Calculated properties

[PBEsol] Lu3CuGeS7 (P63, hexagonal), at 10 GPa: volume per atom = 17.0 Å³ per atom
[HSE06] Mg4AuCu2Al (C2/m, monoclinic) (remark: doubtful): volume per atom = 17.1 Å³ per atom
[PBEsol] MAX-phase Ti2GaC, under uniaxial strain of -1.2% in the [0001] direction: volume per atom = 13.2 Å³ per atom
[PBEsol] weberite-type La3NbO7 (Pnma, orthorhombic), biaxially strained by -2.4% in the (100) plane: volume per atom = 14.4 Å³ per atom [experimental value: unstrained La3NbO7 (Pnma): volume = 14.94 Å³/atom (diffraction)]
[HSE06] Sr2YBiO2Te3 (Cm, monoclinic): volume per atom = 28.0 Å³ per atom
[HSE03] Rh8AgAu (P2/m, monoclinic): volume per atom = 14.3 Å³ per atom
[CHGNet 0.3.0 (machine-learned potential)] MnB (I41/amd, tetragonal), at 10 GPa: volume per atom = 7.8 Å³ per atom [experimental value: MnB (Pnma) at ambient pressure: volume = 8.59 Å³/atom (300 K, diffraction)]
[LAK] Mg2Ge (Pnma): volume per atom = 20.1 Å³ per atom